crystal  space group  system  observed  theory  remark  electron effective mass [electron masses]
type-VIII clathrate elemental silicon  -  at 2 GPa  Si (Fd-3m) at ambient pressure: electron mass 0.26 mₑ (a conductivity mass)  GLLB-SC  -  0.51
ordered BaZr0.5Ti0.5O3  Pmm2  -  -  DFT (PBEsol)  doubtful  0.93
magnesium germanium diarsenide  Pna2_1  -  -  DFT (PBEsol)  -  0.08
magnesium orthogermanate  P-3m1  -0.5% biaxial strain in the (0001) plane  -  DFT (r2SCAN)  -  0.39
ordered Hf0.25Zr0.5Ti0.25O2  I-4  -  -  DFT (PBE)  doubtful  2.79
chromium(VI) oxide  Ama2  -  -  PBE+D3(BJ)  doubtful: the k-points may have missed a band edge, or a crossing of bands  6.83
LaScAl2O6  P4/nbm  -  -  DFT (PBEsol)  -  0.80
LiGeTaO5  C2/c  +2.4% uniaxial strain along [010]  -  GLLB-SC  -  0.80
SnGe5N8  Pm  +2.4% biaxial strain in the (001) plane, other dimensions held  -  DFT (PBEsol)  -  0.19
spinel magnesium gallium oxide  -  -1% biaxial strain in the (001) plane  -  DFT (PBE)  -  0.28
ordered Y2Mg0.5Zn0.5Se4  F-43m  -  -  DFT (PBE)  -  0.22
alpha-rhodium sesquioxide  -  +0.75% biaxial strain in the (10-10) plane  -  DFT (PBE)  doubtful  2.42
Al3P2As  Pmm2  -  -  DFT (LDA)  -  0.30
B1 muriate of potash  -  -  electron mass 0.922 m_e (polaron mass, low temperature, cyclotron resonance)  DFT (PBE)  -  0.46
Ge3Si3N8  Pm  +3% uniaxial strain along [100], other dimensions held  -  DFT (PBE)  -  0.35
Ga2AlBN4  Cm  -  -  rev-vdW-DF2  -  0.29
ordered W0.5Mo0.5O3  Pmm2  +1.5% uniaxial strain along [001]  -  DFT (PBEsol)  doubtful: the gap is so narrow that the bands may be inverted  0.22
YScAlN3  I4mm  -  -  DFT (PBEsol)  doubtful: the gap is so narrow that the bands may be inverted  0.18
B3NP2  P3m1  +1.5% uniaxial strain along [11-20]  -  DFT (PBE)  -  0.29
ordered Hf0.25Ti0.75O2  C222  -  -  DFT (r2SCAN)  -  0.73
zinc-blende ZnSe  F-43m  +3.6% biaxial strain in the (001) plane  unstrained ZnSe (F-43m): electron mass 0.16 m_e (298 K, density-of-states)  DFT (r2SCAN)  -  0.12
ordered Cd0.125Zn0.875O  Amm2  on the lattice of MgZn7O8  -  DFT (r2SCAN)  -  0.16
ordered PbSe0.4Te0.6  C2/m  +1% biaxial strain in the (001) plane, other dimensions held  -  DFT (LDA)  doubtful: the gap is so narrow that the bands may be inverted  0.11
bismuth selenide iodide  Pnma  -  -  r²SCAN+rVV10  -  0.30
titania  P4_2/nmc  at 8 GPa  TiO2 (anatase, I41/amd) at ambient pressure: electron mass 1 m_e (approximate)  DFT (PBEsol)  -  0.65
M'-yttrium orthotantalate  -  +1% biaxial strain in the (100) plane  -  DFT (PBEsol)  doubtful  1.74
Sr2HfSnO6  P4/mcc  -  -  DFT (PBEsol)  -  0.45
Cs2FBr  Fm-3m  -  -  RPBE  -  0.52
barium aluminum tantalate  P4/mmm  -  -  MS2  doubtful  0.43
TaSbO5  P2/m  -  -  DFT (PBEsol)  -  0.29
Ga2AlB3N6  R3  -  -  r²SCAN+rVV10  -  0.55
Hf2PtS2Se4  P3m1  -  -  DFT (LDA)  doubtful: the gap is so narrow that the bands may be inverted  0.45